TiCo in Pm-3m, no. 221, under 12 GPa
functional: WC
near-Fermi-level density of states (DOS, window half-width ≈ 0.2 eV): 1.163 states/eV per atom
Fermi velocity averaged over the Fermi surface: 3.392 10⁵ m/s
spin polarization near E_F: 1.56 %

Ag2CuAl in Cm, Cm order with 100% unlike pairs
functional: DFT (PBEsol)
volume per atom: 15 Å³/atom

MnHg3 in P4/mmm, no. 123
functional: DFT (PBEsol)
net magnetic moment μ: 0.0 μB/atom

Sr2ScVO6 in P4/mmm, no. 123
functional: PET-OMAD-S (machine-learned potential)
min. optical phonon freq. at Γ (imag. as negative): -350.9 cm⁻¹

ordered TiPtGe0.5Si0.5 in R3m, no. 160, ε_biax = +1% in the (11-20) plane
functional: PET-MAD-S 1.6+D3(BJ) (machine-learned potential)
E_strain: 2.766 meV/atom
average in-plane stress (tensile positive): 2.680 GPa

In2GaAlN4 in P3m1, P3m1 order with 10% unlike pairs
functional: WC
remark: doubtful: it includes the strain energy of another functional's geometry
energy per atom referenced to the P3m1-ordered phase with 20% unlike pairs: -3.035 meV/atom

ordered Ge0.125Si0.875 in R3m, no. 160, ε_biax = -0.8% in the (0001) plane
functional: PET-OMat-S (machine-learned potential)
E_strain: 1.659 meV/atom
average in-plane stress (tensile positive): -1.623 GPa

α-CsCl in Pm-3m, -0.5% biaxial strain in the (111) plane
functional: DFT (PBEsol)
remark: without LO-TO splitting
highest optical phonon frequency at Γ: 97 cm⁻¹
expt.: CsCl (Pm-3m): highest zone-centre phonon = 101 cm⁻¹ (film, far-infrared transmission)

2H-tungsten diselenide in P6_3/mmc, no. 194, under 1 GPa
functional: PBE+D3(BJ)
(V − V_0)/V_0: -1.830 %

corundum vanadium trioxide in R-3c, no. 167, ε_biax = +1.5% in the (0001) plane
functional: PBEsol+U
net magnetic moment μ: 0.8 μB/atom

WTiC in Pna2_1, no. 33, ε_biax = +0.75% in the (001) plane
functional: DFT (PBE)
volume per atom: 13 Å³/atom

TiCo2Al in P4/mmm, no. 123
functional: DFT (PBE)
net magnetic moment μ: 0.2 μB/atom
expt.: TiCo2Al (L2_1, Fm-3m): saturation moment per atom = 0.175 μB

YSc2Al3N6 in Cm
functional: PET-OMat-S (machine-learned potential)
Hill-averaged shear modulus G_H: 102.1 GPa
VRH Young's modulus: 254.6 GPa
ν_VRH: 0.246
speed of sound (longitudinal, polycrystalline): 8.242 km s⁻¹
speed of sound (shear waves, polycrystal): 4.782 km s⁻¹
Debye characteristic temperature from elastic data: 718.1 K

FePt2Ni in Pmmm, no. 47
functional: DFT (PBEsol)
heat of formation: -0.2 eV atom⁻¹

Ba3Ti2SnO9 in Amm2
functional: SevenNet-l3i5 (machine-learned potential)
volume per atom: 14 Å³/atom

HfZrSi2O8 in I-4m2, +3% biaxial strain in the (001) plane, other dimensions held
functional: mBJ
calculated smallest direct gap: 5.825 eV

La7Ni3 in P63mc
functional: DFT (PBE)
lattice parameter a: 10.11 Å
unit-cell parameter c: 6.490 Å
density: 6.633 g cm⁻³
⟨d_NN⟩: 2.883 Å
shortest La–neighbor distance in the first coordination shell: 2.853 Å
longest La bond length in the first coordination shell: 3.091 Å
expt.: a = 10.14, c = 6.475 Å (diffraction)

GeHf2O6 in C222, no. 21, +1.5% biaxial (100) strain at constant perpendicular cell length
functional: DFT (PBEsol)
E_strain: 5.278 meV/atom
average in-plane stress (tensile positive): 2.531 GPa

TaMoO4 in P21/c
functional: DFT (PBEsol)
density: 8.928 g cm⁻³
⟨d_NN⟩: 2.014 Å
lattice parameter a: 5.045 Å
lattice constant b: 5.013 Å
unit-cell parameter c: 5.016 Å
conventional-cell β: 91.67 deg

scandium tantalate in P2_1/c, no. 14, ε_biax = -2.4% in the (001) plane
functional: DFT (PBE)
lattice parameter a: 7.272 Å
lattice constant b: 5.069 Å
unit-cell parameter c: 7.722 Å
density: 6.851 g cm⁻³
⟨d_NN⟩: 1.947 Å
shortest Sc–neighbor distance in the first coordination shell: 2.028 Å

antimony in Im-3m, no. 229
functional: DFT (PBE)
density: 7.460 g cm⁻³
⟨d_NN⟩: 3.277 Å
lattice parameter a: 3.785 Å
mean distance d_avg of the 8 nearest atoms from the Sb site: 3.277 Å
expt.: Sb (trigonal, R-3m): density = 6.62 g/cm³ (293 K)

SnS, sheet
functional: HSE06@PBE
calculated band gap: 2.0 eV

H2NiO2 in P-3m1, +1.5% biaxial strain in the (0001) plane, other dimensions held
functional: rev-vdW-DF2
⟨d_NN⟩: 1.202 Å
shortest Ni–neighbor distance in the first coordination shell: 2.087 Å
longest Ni bond length in the first coordination shell: 2.087 Å

CdMn2Te3 in P3m1, no. 156, +2% axial strain in the [0001] direction
functional: r2SCAN meta-GGA
near-Fermi-level density of states (DOS, window half-width ≈ 0.4 eV): 0.122 states/eV per atom
maximum local spin moment: 4.317 μB